PBEsol gives zinc-blende BP (space group F-43m) (-3% uniaxial strain along [111], other dimensions held) a total energy per atom referenced to zero strain of 15.15 meV atom⁻¹ and a uniaxial stress (+ tensile, − compressive) of -13.57 GPa.

PET-OMAD-S (machine-learned potential) gives TlBiS2 (space group R-3m) a volume per atom of 26 Å³/atom. Measurements on it find a volume of 26.59 Å³/atom (295 K, diffraction).

PBE predicts that hcp Re (+2.4% (0001) biaxial strain, out-of-plane dimension fixed) (remark: doubtful) has a mean Fermi speed of 4.405 10⁵ m/s.

PW91 predicts that MgCdSe2 (space group R-3m) has a volume per atom of 22 Å³/atom.

PBEsol gives Cu$_2$AgNi (space group P4/mmm) a volume per atom of 12 Å³/atom.

r²SCAN+D3(BJ) gives Na2Te (space group Fm-3m) (at 2 GPa) a calculated band-gap energy of 3.1 eV.

PBEsol predicts that hcp Zn (space group P6$_3$/mmc) ((0001) biaxial strain, ε = -2.4%) has a c-axis resistivity–mean free path product of 8.204 10⁻¹⁶ Ω m² and an average in-plane normal stress (+ tensile, − compressive) of -0.034 GPa.

PBE predicts that delta-CuTi has a N(E) within ~0.2 eV of E$_F$ of 1.139 states/eV per atom and a mean Fermi speed of 4.030 10⁵ m/s.

PBEsol gives GeSiC2 (space group R3m) (+0.8% biaxial strain in the (0001) plane) a hole effective mass m$_h$* harmonically averaged over directions of 0.385 m_0, a modulus of rigidity (Hill average) of 146.0 GPa, a Young's modulus E in the Hill approximation of 341.1 GPa, an elastic modulus C$_{11}$ of 404.9 GPa and an elastic modulus C$_{12}$ of 64.09 GPa.

optB88-vdW gives RhAl3 (space group Pm-3m) a volume per atom of 15 Å³/atom.

r2SCAN predicts that MoP (space group P-6m2) (at 16 GPa) has an in-plane ρλ product of 12.44 10⁻¹⁶ Ω m² and a c-axis resistivity–mean free path product of 8.900 10⁻¹⁶ Ω m².

optB88-vdW predicts that Al$_2$GaN$_3$ (space group I-4m2) has a calculated band-gap energy of 3.1 eV. In the lab, Al2GaN3 (alloy, P63mc) shows a band gap of 4.87 eV (film, optical transmittance and reflectance).